Computed values

Calculations on NbW2Mo8(001) (C2/m) (slab thickness = 11.9 Å) with WC yield a WF of 3.68 eV.
With DFT-HSE06, we obtain for Cu3In(0001) (P63/mmc) (slab thickness = 6.4 Å) a theoretical E_gap of 0.00 eV.
Calculations on Mn3Ga2Al(100) (Cmmm) (slab thickness = 7.6 Å) with GAM (remark: doubtful) yield a density of states N(E) averaged over approximately EF ± 0.2 eV of 0.779 states/eV per atom and a spin polarization P close to the Fermi level of -39.44 %.
Calculations on a Ga dopant on a Sn site (site 1 of 2) in Sn2PtS3Se3 (P3m1) (25% Ga-doped) with vdW-DF (remark: doubtful) yield a total magnetic moment per cell of 0.166 μ_B and a highest spin magnetic moment among all atomic sites of 0.126 μ_B.
Calculations on ordered Ba1.5Sr0.5Cu2O3 (P1) with DFT-HSE06 yield a calculated density of 4.883 g/cm3, a mean nearest-neighbour (NN) spacing of 1.990 Å, a lattice constant a of 6.923 Å, a b lattice parameter of 6.932 Å, a c-axis length of 6.883 Å and a mean interatomic distance between barium and its 3 nearest neighbouring atoms of 2.559 Å.
With DFT-PBEsol, we obtain for CaPtSn(10-10) (P-62m) (slab thickness = 12.7 Å) a density of states N(E) averaged over approximately EF ± 0.2 eV of 0.508 states/eV per atom.
Calculations on an As dopant on a Se site in Mg2CuGaSe4 (I-42m) (substitution level 1/20) with PBEsol+D3(BJ) (remark: doubtful: it includes the strain energy of another functional's geometry) yield an energy of substitution of 2.13 eV.
Calculations on Mg4LaIr2(001) (P42/mnm) (slab thickness = 10.0 Å) with DFT-HSE06 (remark: doubtful: it includes the strain energy of another functional's geometry) yield a surface energy γ of 1.21 J m⁻².
Calculations on ordered Ni3Si0.5Ge0.5 (Fm-3m) with DFT-PBEsol yield a formation enthalpy of -0.44 eV per atom.
Calculations on neutral interstitial Pd in Ba5Pd2Bi (Fmmm) (supercell size: 32 atoms, reference: pure elements) with DFT-r2SCAN yield a ΔEf of -0.13 eV.
With r2SCAN+D3(BJ), we obtain for a neutral Se vacancy (site 7 of 9) in Sn2Pt3SSe9 (P3m1) (45-atom simulation cell) an average outward movement of the atoms coordinating the defect site of 0.024 Å and a greatest distance moved by any host atom of 0.621 Å.
With DFT-r2SCAN, we obtain for VRh(110) (P4/mmm) (slab thickness = 21.0 Å) a density of states N(E) averaged over approximately EF ± 0.2 eV of 1.049 states/eV per atom.
Calculations on a sheet of La2SnI2 (P-3m1) (2 layers) with r2SCAN+D3(BJ) yield an ionization potential (IP) of 4.62 eV.
With WC, we obtain for Pb substituting for Tl in Li2Tl (Cmcm) (1 in 12) a density of states N(E) averaged over approximately EF ± 0.4 eV of 0.281 states/eV per atom.
With DFT-HSE06, we obtain for Ba2LaTaO6 (C2/m) a theoretical widest band gap in the vicinity of the Fermi level of 5.120 eV and a theoretical energy of the lowest unoccupied state relative to the highest occupied state of 5.120 eV.
Calculations on ordered MoS0.5SeTe0.5 (Cm) with PET-OMat-S+D3(BJ) (machine-learned potential) yield a formation enthalpy of -0.66 eV per atom.
Calculations on a neutral Ag vacancy in BaMgAgGa (R3m) (supercell size: 32 atoms, reference: pure elements) with MACE-MPA-0 (machine-learned potential) yield a ΔEf of 0.75 eV.
Calculations on a neutral Fe vacancy (site 1 of 5) in strontium ferrite (P63/mmc) (64-atom simulation cell) with r2SCAN+rVV10 yield a density of states N(E) averaged over approximately EF ± 0.4 eV of 0.309 states/eV per atom, a spin polarization P close to the Fermi level of 43.78 %, a total magnetic moment per cell of 112 μ_B and a highest spin magnetic moment among all atomic sites of 4.109 μ_B.
Calculations on SrPt2InSb(010) (P21/m) (slab thickness = 9.0 Å) with DFT-HSE06 (remark: doubtful: it includes the strain energy of another functional's geometry) yield a surface energy γ of 0.78 J m⁻².
Calculations on cobalt(0001) (P6/mmm) (slab thickness = 4.0 Å) with DFT-PBEsol yield a surface energy γ of 3.09 J m⁻². As measured, Co (phase not stated) has a mean surface energy of 2.282 J/m² (high temperature, printed temperature unit doubtful).
With DFT-r2SCAN, we obtain for ordered PbSe0.125S0.125Te0.75 (P-1) a mean interatomic distance between selenium and its 6 nearest neighbouring atoms of 3.121 Å.
Calculations on BaAgI3(001) (C2/m) (slab thickness = 5.1 Å) with DFT-r2SCAN yield a surface energy γ of 0.11 J m⁻².
With DFT-HSE06, we obtain for SrMg2ScAu4 (R-3m) a density of states N(E) averaged over approximately EF ± 0.4 eV of 0.428 states/eV per atom.
With DFT-PBEsol, we obtain for AuCu2Zn (Pmmm) a density of states N(E) averaged over approximately EF ± 0.2 eV of 0.278 states/eV per atom, a Fermi-surface average of vF of 9.902 10⁵ m/s, a shear modulus (VRH average) of 38.77 GPa, an E_Hill of 107.3 GPa, a Poisson's ratio (Hill) of 0.384 and a speed of sound (longitudinal, polycrystalline) of 4.112 km/s.
Calculations on ScFe4P2(001) (P42/mnm) (slab thickness = 7.0 Å) with DFT-PBEsol yield a WF of 4.40 eV.
With DFT-r2SCAN, we obtain for β-TaNO(100) (P21/c) (slab thickness = 9.8 Å) an ionization potential (IP) of 7.09 eV.
Calculations on a Se dopant on a Br site in ordered ZrBr1.5Cl1.5 (P-62m) (substitution level 1/9) with HSE06+D3(BJ) (remark: doubtful) yield a theoretical widest band gap in the vicinity of the Fermi level of 0.473 eV.
Calculations on a Hf dopant on a Sc site in ScZrCoZn (F-43m) (substitution level 1/8) with PBEsol+DMFT yield a largest long-lived d-shell local moment in the paramagnetic state of 0.540 μ_B and a maximum instantaneous local moment of a d shell of 1.549 μ_B.
Calculations on AgCdPS4 (C2) with DFT-r2SCAN yield a mean atomic volume of 24.4 Å3/atom.
With DFT-r2SCAN, we obtain for a N dopant on an O site (site 1 of 4) in KLiCd3O4 (Cm) (substitution level 1/12) a total magnetic moment per cell of 1 μ_B and a highest spin magnetic moment among all atomic sites of 0.752 μ_B.
With DFT-r2SCAN, we obtain for the (100) surface of RuNiGeSi (P21) (4.6 Å film) a density of states N(E) averaged over approximately EF ± 0.2 eV of 0.574 states/eV per atom.
Calculations on α-sodium antimony disulfide(001) (slab thickness = 14.2 Å) with HSEsol yield a theoretical E_gap of 1.31 eV. Experimentally, bulk NaSbS2 (monoclinic, C2/c) has a band gap of 1.73 eV (powder, 300 K, UV-Vis diffuse reflectance).